Calculations on a neutral Sb-on-S antisite (Sb_S) (next to 2 Sb and 1 Y) in K2YSbS4 in P2/m, No. 10 (32-atom cell) with GGA-PBEsol yield a total spin moment ms of the cell of 0.992 Bohr magnetons and a max. atomic spin moment ms of 0.165 Bohr magnetons.
With GGA-PBEsol, we obtain for a Zr4Ta2C5(110) slab in C2/m, No. 12 (9.3 Å film) a work function Φ of 2.76 eV.
With r²SCAN, we obtain for a Mg-on-Pb substitution (Mg_Pb) in scrutinyite (plumbic oxide) (12.5% Mg) a total spin moment ms of the cell of 2.031 Bohr magnetons and a max. atomic spin moment ms of 0.435 Bohr magnetons.
Calculations on a Ni8In(110) slab in I4/mmm, No. 139 (10.7 Å film) with BEEF-vdW (remark: doubtful: it includes the strain energy of another functional's geometry) yield a specific surface energy of 2.27 J m-2.
Calculations on IrCo3Ni4 in C2/m, No. 12 with LDA (VWN) yield a N(E) within ~0.4 eV of EF of 1.307 states/eV per atom, a spin polarisation of the electronic states near the Fermi level of -45.74 % and a max. atomic spin moment ms of 1.687 Bohr magnetons.
With GGA-PBEsol, we obtain for Lu substituting for Th in CaLa2ThN4 in I4/mmm (1 in 4) a ΔE_sub of 1.24 eV.
Calculations on an ordered Ba0.5Sr0.5CuSi(11-20) slab in P-3m1, No. 164 (6.1 Å film) with DFT-LDA yield a N(E) within ~0.2 eV of EF of 0.651 states/eV per atom.
With r²SCAN, we obtain for a Mo4C3(11-20) slab in R3m, No. 160 (4.5 Å film) a specific surface energy of 2.66 J m-2.
Calculations on Ge substituting for Si in La5Si2Sb in Fmmm (1 in 8) with GGA-PBEsol yield a ΔE_sub of -0.26 eV.
Calculations on an Y3PtPd2Sn3(10-10) slab in P-62m, No. 189 (12.9 Å film) with r2SCAN+SOC (remark: doubtful: it includes the strain energy of another functional's geometry) yield a specific surface energy of 1.34 J m-2.
With r²SCAN, we obtain for SrRhBi in P2_1/m, No. 11 a minimum interatomic distance of 2.693 Å.
Calculations on a Nb3Ru4Al(110) slab in P4/mmm, No. 123 (8.7 Å film) with r2SCAN+SOC (remark: doubtful: it includes the strain energy of another functional's geometry) yield a specific surface energy of 2.23 J m-2.
Calculations on a Hf2MoPd(110) slab in Fm-3m, No. 225 (4.6 Å film) with r²SCAN yield a work function Φ of 4.11 eV.
Calculations on Co4CuAl5 in P4/mmm, No. 123 with HSE12s yield a N(E) within ~0.2 eV of EF of 0.209 states/eV per atom.
With r²SCAN, we obtain for LaCoAl in P21/c a ΔHf of -0.32 eV per atom.
Calculations on a CsLaTe2(11-20) slab in R3m, No. 160 (7.0 Å film) with HISS yield an ionisation energy of 4.55 eV.
With HSE, we obtain for MgZn2O3 in Cc, No. 9 a minimum interatomic distance of 1.964 Å.
Calculations on a Ge-on-O substitution (Ge_O) (4-fold site) in Ca2Ga2O5 in Ima2, No. 46 (1 in 20) with r2SCAN+rVV10 yield a ΔE_sub of 8.99 eV.
With vdW-DF2, we obtain for ordered Hf0.25Zr0.25Ti0.5SSe in C2/m, No. 12 a Voigt–Reuss–Hill shear modulus of 18.52 GPa, a VRH Young's modulus of 46.34 GPa, a highest Gamma-point phonon wavenumber of the calculated cell of 300.1 cm⁻¹ and a Poisson's ratio νH in the Hill approximation of 0.251.
Calculations on a Sb-on-Pt substitution (Sb_Pt) in fluorite-type PtSn2 in Fm-3m, No. 225 (1 in 8) with HSE (remark: doubtful) yield a N(E) within ~0.4 eV of EF of 0.398 states/eV per atom.
With GGA-PBEsol, we obtain for a neutral C interstitial in Sr2CuNi3Sb4 in P-4m2 (30-atom cell, from the pure elements) a formation energy of 2.63 eV.
With GGA-PBEsol, we obtain for a Ca-on-Mg substitution (Ca_Mg) (site 2 of 2) in Mg2ScWO6 in R3, No. 146 (1 in 8) a ΔE_sub of -0.56 eV.
With HSE06+D3(BJ), we obtain for WSnS4 in P-3m1, No. 164 a theoretical max. energy gap near EF of 0.243 eV and a theoretical HOMO-LUMO gap of 0.243 eV.
Calculations on a neutral Ge-on-Si antisite (4-fold site) in HfGe2Si3N8 in C2/m (56-atom cell) with optB88-vdW yield a theoretical max. energy gap near EF of 1.381 eV and a theoretical HOMO-LUMO gap of 1.381 eV.
With PET-OMAD-S (machine-learned potential), we obtain for W5Mo2C7 in P-6m2, No. 187 a Voigt–Reuss–Hill shear modulus of 242.9 GPa, a VRH Young's modulus of 593.4 GPa, an elastic tensor component C11 of 625.8 GPa, an elastic tensor component C12 of 183.5 GPa, an elastic tensor component C13 of 196.8 GPa and an elastic tensor component C33 of 816.7 GPa.
With GGA-PBEsol, we obtain for a Zr-on-Bi substitution (Zr_Bi) in mullite-type Bi2Al4O9 (1 in 4) (remark: doubtful: the cell isn't fully relaxed) a ΔE_sub of -2.99 eV.
With SevenNet-0 (machine-learned potential), we obtain for PtRhNiAl3 in I4/mmm, No. 139 a compression modulus of 112 GPa.
Calculations on a Bi-on-Ge substitution (Bi_Ge) (next to 2 Ge and 2 Si) in Sn2SiGe3 in Pmm2, No. 25 (1 in 12) with GGA-PBEsol yield a N(E) within ~0.4 eV of EF of 0.212 states/eV per atom.
Calculations on the neutral Pd vacancy (V_Pd) in LuPd2Si2 in I4/mmm, No. 139 (25-atom cell, from the pure elements) with r²SCAN yield a formation energy of 1.89 eV.
Calculations on a Ca2AuGa(110) slab in Fm-3m, No. 225 (5.1 Å film) with HSE yield a work function Φ of 3.10 eV.
Calculations on a full-Heusler TiRu2Si(110) slab (10.5 Å film) with GGA-PBEsol yield a theoretical electronic band gap of 0.00 eV. When bulk TiRu2Si (Fm-3m) is measured, the band gap is 0.24 eV (polycrystal).
Calculations on a freestanding sheet of At (astatine) in Cmce, No. 64 (3 layers) with rVV10 yield an ionisation energy of 5.64 eV.